First-principles data

MS-B86bl gives Cu3AsS4 in P-43m, cubic a volume of 19 Å³ per atom. In the lab, Cu3AsS4 (Pmn21) shows a volume of 18.37 Å³/atom (diffraction). SevenNet-0+D3(BJ) (machine-learned potential) gives CBrN in R3m, rhombohedral a bulk modulus of 13 GPa.